Computed values

RhZnInO4 (Imma) by PBEsol => mean atomic volume 11.8 Å³/atom
Li2Zn3Al (R-3m) by vdW-DF-cx => mean atomic volume 15.9 Å³/atom
MgSnSe2 (P6_3mc) by rVV10 => mean atomic volume 29.3 Å³/atom
HgCsRbTe (F-43m) by PET-OMat-S (machine-learned potential) => mean atomic volume 44.7 Å³/atom
CuRhZn2 (P4mm) by PBEsol => mean atomic volume 12.9 Å³/atom
Ru, +1% axial strain in the [1-100] direction by r²SCAN => mean atomic volume 13.6 Å³/atom [lab value: unstrained Ru (P63/mmc): volume = 13.57 Å³/atom (diffraction)]
gittinsite (ZrCaSi2O7) by MACE-MPA-0 (machine-learned potential) => mean atomic volume 12.9 Å³/atom [lab value: volume = 12.38 Å³/atom (diffraction)]
CSi7 (Pm) by GFN1-xTB (tight binding) => mean atomic volume 18.9 Å³/atom
AgBa2O2I (R-3m) by PBEsol+U => mean atomic volume 27.6 Å³/atom
NiRhCoAl (Pmmm) by HSE06 (remark: doubtful) => mean atomic volume 12.7 Å³/atom
Hg3BeS2Se2 (Fmm2), (001)-plane biaxial strain: -2% by r²SCANh => mean atomic volume 23.5 Å³/atom
PdKCsC2 (P3m1) by HSE06 => mean atomic volume 27.4 Å³/atom
RhCu2Ru3Mo2 (Amm2) by PET-OMat-S (machine-learned potential) => mean atomic volume 13.8 Å³/atom
V4TaHf (F-43m) by r²SCAN => mean atomic volume 15.5 Å³/atom
ZnMg2PbSe4 (Pm) by HSE06 => mean atomic volume 27.6 Å³/atom
Al4Ta (R-3m) by AM05 => mean atomic volume 16.5 Å³/atom
AlNaPoTe (Ima2) by PBEsol => mean atomic volume 29.1 Å³/atom
GaIn6As3Sb4 (Cm), pressurized to 2 GPa by CHGNet 0.3.0 (machine-learned potential) (remark: doubtful: it relaxed to a cell whose proportions differ from the given one's by over 8%) => mean atomic volume 30.3 Å³/atom
TiHfN2O (I4mm) by SCAN => mean atomic volume 15.5 Å³/atom
Cu8NiCo3 (P-3m1) by r²SCAN => mean atomic volume 11.2 Å³/atom
rock-salt MgTe, (111)-plane biaxial strain: +3% by PET-OMat-S+D3(BJ) (machine-learned potential) => mean atomic volume 26.4 Å³/atom [lab value: unstrained MgTe (P63mc): volume = 33.00 Å³/atom (diffraction)]
AlGaAu2Se4 (I-42m) by HSE06 => mean atomic volume 24.5 Å³/atom
Ir2Ti2Eu (I4/mmm) by HSE12s => mean atomic volume 19.8 Å³/atom
ZnPt (P4/nmm) by r²SCAN+SOC => mean atomic volume 14.6 Å³/atom [lab value: ZnPt (P4/mmm): volume = 14.40 Å³/atom (diffraction)]